Computed values

GaAl₂N₃ in No. 157, (10-10) facet, 14.1 Å film by SCAN → E_vac − E_CBM 2.97 eV
YCo₃ in No. 12 by hybrid DFT (HSE06) → largest on-site spin moment 2.001 μB; vs lab value: YCo3 (R-3m): ordered moment = 0.4 μB (single crystal, for Co, polarised neutron diffraction)
Sr₂AgO₂Br in No. 166, Cd incorporated on the Ag sublattice, 1 in 4 by hybrid DFT (HSE06) → calculated widest gap in the density of states around E_F 2.712 eV, calculated HOMO-LUMO gap 0.511 eV, total spin magnetic moment of the cell 1 μB, largest on-site spin moment 0.155 μB
Nb₁₃Rh₃ in No. 38, neutral missing Nb atom (site 5 of 7), 32-atom cell, Nb-rich by DFT (PBEsol) → formation enthalpy 3.23 eV